{"compound": "matlockite-type BaClF", "method": "vdW-DF2", "isotropic shear modulus [GPa]": 19.0, "E (polycrystalline average) [GPa]": 49.7, "orientation-averaged Poisson's ratio": 0.308, "c11 [GPa]": 70.5, "c12 [GPa]": 24.3, "c13 [GPa]": 34.1, "experiment": "C11 71.9 GPa (sound velocities), C12 28.2 GPa (sound velocities), C13 31.9 GPa (sound velocities)"}
{"compound": "monoclinic InBr₃", "space_group": "C2/m", "method": "BEEF-vdW", "V/N [Å3/atom]": 35.2, "experiment": "volume 30.33 Å³/atom (diffraction)"}
{"compound": "monoclinic PbSiO₃", "space_group": "P2/c", "method": "DFT (PBE)", "formation energy from the elements [eV per atom]": -2.16, "experiment": "formation enthalpy -273.83 kcal/mol (alamosite)"}
{"compound": "2H-WSe2", "space_group": "P63/mmc", "method": "r2SCAN+rVV10", "remark": "the highest of several in any direction", "long-wavelength LO phonon frequency ωLO [cm^-1]": 309}
{"compound": "tetragonal BaMoO₄", "method": "r2SCAN meta-GGA", "formation energy from the elements [eV per atom]": -2.73, "experiment": "formation enthalpy -373.8 kcal/mol (298 K)"}
{"compound": "cubic RuSe₂", "space_group": "Pa3̄", "method": "revPBE+D3", "V/N [Å3/atom]": 17.2, "experiment": "volume 17.41 Å³/atom (diffraction)"}
{"compound": "orthorhombic CsCdAuS₂", "space_group": "Cmme", "method": "r2SCAN meta-GGA", "cohesive energy per atom [eV per atom]": 3.09}
{"compound": "antifluorite Mg₂Sn", "space_group": "Fm3̄m", "method": "r2SCAN meta-GGA", "compression modulus [GPa]": 46, "experiment": "bulk modulus 41.3 GPa (single crystal, from measured single-crystal elastic constants)"}